DFT results

According to DFT (r2SCAN), Na14MnCoO9 (P3) has a net magnetic moment μ of 0.3 μB/atom.
At the PBE+U level, Cu2PtV2O7 (Imma, orthorhombic) shows a net magnetic moment μ of 0.0 μB/atom.
According to DFT (PBE), TiSi3C3Sn (P3m1, trigonal) has a net magnetic moment μ of 0.0 μB/atom.
According to DFT (LDA), B20 MnSi (P2_13, cubic) (+1.6% uniaxial strain along [111], other dimensions held) has a net magnetic moment μ of 0.5 μB/atom. As measured, unstrained MnSi (cubic B20, P213) has a saturation moment per atom of 0.2 μB (single crystal, SQUID magnetometry).
According to WC, PdMnSb (I-4m2, tetragonal) (on the lattice of CuMnSb) has a net magnetic moment μ of 0.0 μB/atom. In experiments on unstrained PdMnSb (C1b, F-43m), the saturation moment per atom is 1.32 μB.
At the DFT (r2SCAN) level, MnFe2Pd3Ni6 (Pmm2) shows a net magnetic moment μ of 1.3 μB/atom.
At the DFT (r2SCAN) level, ScFe3Pt3P4 (Amm2, orthorhombic) (spins ferromagnetic) shows a net magnetic moment μ of 0.2 μB/atom.
According to DFT (LDA), RuCo (C2/m, monoclinic) has a net magnetic moment μ of 0.5 μB/atom.
At the mBJ level, Mn2OSe (P-4m2, tetragonal) (+2% biaxial strain in the (001) plane) shows a net magnetic moment μ of 0.0 μB/atom.
According to DFT (PBEsol), C14 ScFe2 (-1% biaxial strain in the (0001) plane) has a net magnetic moment μ of 0.8 μB/atom. Experimentally, ScFe2 (P63/mmc) has a net moment of 0.773 μB/atom (at 4 K, from magnetisation isotherms, on a powder).
According to DFT (PBEsol), SrLaFe2O6 (P4/mmm) has a net magnetic moment μ of 0.6 μB/atom.
At the DFT (PBE) level, BaCuB2O5 (C2, monoclinic) shows a net magnetic moment μ of 0.1 μB/atom.